Simulation summary

Q: What does BEEF-vdW give for strontium hexafluorogermanate (Fm-3m)?
A: The cell volume per atom is 20 Å3/atom.

Q: What does rVV10 give for plumbous oxide (Pnma) (P = 3 GPa)?
A: The cell volume per atom is 18 Å3/atom.
In experiments on PbO (P4/nmm) at ambient pressure, the volume is 19.83 Å³/atom (295 K, diffraction).

Task: estimate the PET-OMAD-S (machine-learned potential) result for Be3ZnSeTe3 (Pm).
Answer: cell volume per atom 22 Å3/atom

Q: What does PET-MAD-S 1.6+D3(BJ) (machine-learned potential) give for K3GeSe3 (C2/m) (-3.6% biaxial strain in the (010) plane)?
A: The cell volume per atom is 29 Å3/atom.

Q: What does HISS give for Hf₅Ta₂ (I4/mmm)?
A: The cell volume per atom is 22 Å3/atom.

Q: What does TM give for HfOZr₃ (Pm-3m)?
A: The cell volume per atom is 18 Å3/atom.

Q: What does PBEsol+D3(BJ) give for TeO3 (P6322)?
A: The cell volume per atom is 11 Å3/atom.
As measured, TeO3 (R-3c) has a volume of 11.27 Å³/atom (diffraction).

Q: What does HSE06+D3(BJ) give for AcBrMgSi (R-3m)?
A: The cell volume per atom is 29 Å3/atom.